[TM] InAl₄SbAs₄ in Imm2, No. 44, +1.5% biaxial strain in the (001) plane: elastic strain energy = 3.130 meV/atom, ⟨σ∥⟩ (tension positive) = 1.339 GPa
[r²SCAN+D3(BJ)] TiIrRhCu in Pmmm, No. 47: V/N = 13.4 A^3/atom
[Stillinger-Weber (force field)] Cd3Zn2Se3Te2 in Cm: B0 = 56 GPa
[DFT (PBEsol)] MgPt₆Sn in P4/mmm, No. 123: E_form = -0.50 eV/atom
[hybrid DFT (HSE06)] Ta₃NbN₄O₄ in P1, No. 1: calculated smallest direct gap = 3.240 eV
[TM] VFeRhPt in Pmmm (remark: doubtful): DOS near EF (about ±0.2 eV) = 0.511 states/eV per atom, mean carrier speed at the Fermi energy = 3.741 10⁵ m/s, spin polarisation near the Fermi level = -71.76 %, largest atomic spin magnetic moment = 2.746 μB
[AM05] CaCdOS in P6₃mc, No. 186, on the lattice of CaCdOSe: calculated smallest direct gap = 1.634 eV
[DFT (r2SCAN)] LaSeO₃F in P1̄, No. 2, -4.5% uniaxial strain along [001], other dimensions held: elastic strain energy = 17.49 meV/atom, uniaxial stress (tension positive) = -5.480 GPa
[DFT (PBEsol)] ZrSn3S6Se2 in R-3m: C33 = 76.90 GPa, C44 = 21.31 GPa, isotropic Poisson ratio (VRH) = 0.247, longitudinal sound speed in the polycrystalline material = 3.845 km/s, transverse acoustic velocity vT in polycrystalline form = 2.228 km/s, Debye temperature from elastic wave velocities = 255.2 K
[DFT (r2SCAN)] Mg₆S₅ in C2/m, No. 12: density ρ = 2.494 g cm⁻³, mean distance to the closest neighbouring atom = 2.562 Å, a-axis lattice constant = 6.301 Å, b-axis lattice constant = 10.91 Å, unit-cell edge length c = 6.292 Å, angle between the a and c axes of the conventional cell = 109.5 deg
[DFT (PBEsol)] PtAu₂Cu in Cmmm, No. 65: DOS near EF (about ±0.2 eV) = 0.344 states/eV per atom, mean carrier speed at the Fermi energy = 7.665 10⁵ m/s, Voigt–Reuss–Hill shear modulus = 46.88 GPa, Young's modulus E in the Hill approximation = 130.4 GPa, polarization-averaged intraband plasma energy = 6.657 eV, direction-averaged ρλ = 10.16 10⁻¹⁶ Ω m²
[optB86b-vdW] Ra₃Sr₃Te₂O₄ in P1̄, No. 2 (remark: doubtful: it includes the strain energy of another functional's geometry): E_form = -2.30 eV/atom
[AFQMC] Sr₂ZnO₃ in Immm, No. 71: cohesive energy (E_coh) = 4.625 eV/atom
[DFT (PBEsol)] Sc₄ZrHg in P4/mmm, No. 123: V/N = 22.4 A^3/atom
[r²SCAN+SOC] Ba₂Ag in I4/mcm, No. 140: E_form = -0.14 eV/atom
[hybrid DFT (HSE06)] SrTaP₂O₈ in C2/m, No. 12, -1% biaxial strain in the (001) plane: V/N = 13.7 A^3/atom
[MEAM (force field)] VPd in Pmma, No. 51, -0.75% uniaxial strain along [100]: lowest q = 0 optical phonon frequency ν_opt (minus sign if imaginary) = 118.4 1/cm
[SevenNet-0 (machine-learned potential)] Sr₂AlO₄ in I4/mmm, No. 139: Voigt–Reuss–Hill shear modulus = 46.06 GPa, Young's modulus E in the Hill approximation = 122.3 GPa, C11 = 172.2 GPa, C12 = 77.95 GPa, C13 = 95.87 GPa, C33 = 186.0 GPa
[MN12-SX] KBe₂BO₃F₂ in R32, No. 155: calculated band gap = 7.68 eV; vs measured: optical gap 8.43 eV (UV absorption edge)
[DFT (r2SCAN)] RbOsF₆ in R3̄m, No. 166: net magnetization = 0.38 Bohr magnetons per atom
[DFT (r2SCAN)] NaAgGa₂Te₄ in I4̄, No. 82: E_form = -0.51 eV/atom
[PBEsol+SOC] TaFeRh₂ in P4/mmm, No. 123: net magnetization = 0.42 Bohr magnetons per atom
[DFT (r2SCAN)] MoAlSi in Fdd2, No. 43: electron-phonon coupling parameter = 0.350, mean free path of electrons at 300 K = 5.141 nm
[DFT (r2SCAN)] TiVNi6 in Cmmm: V/N = 11.1 A^3/atom
[DFT (PBEsol)] PdNi₂In in P4/mmm, No. 123: lowest q = 0 optical phonon frequency ν_opt (minus sign if imaginary) = 119.5 1/cm
[DFT (r2SCAN)] NbTaMo4 in Cmmm, +1.5% shear strain between [100] and [001]: lowest q = 0 optical phonon frequency ν_opt (minus sign if imaginary) = 161.2 1/cm
[DFT (r2SCAN)] Ti6In2O in P4/mmm: V/N = 16.1 A^3/atom
[r²SCAN+D3(BJ)] O1-nickel dioxide in P3̄m1, No. 164, +3% shear strain between [11-20] and [0001] (remark: without LO-TO splitting): highest optical phonon frequency at Γ = 682 1/cm
[r²SCAN+D3(BJ)] ZrTiSe₄Br₄ in C2, No. 5: hole effective mass (harmonic mean over directions) = 1.868 mₑ
[vdW-DF3-opt1] Cs₃LaSc₂S₆ in Cm, No. 8 (remark: doubtful): electron effective mass m* = 0.67 mₑ
[hybrid DFT (HSE06)] scandium digermanide in Cmcm, No. 63, +2% biaxial strain in the (001) plane: calculated band gap = 0.00 eV; vs measured: unstrained ScGe2 (Cmcm): band gap 0 eV (a metal, no gap)
[DFT (r2SCAN)] TaW₂B₆ in R3̄m, No. 166, -1% uniaxial strain along [11-20]: lowest q = 0 optical phonon frequency ν_opt (minus sign if imaginary) = 96.49 1/cm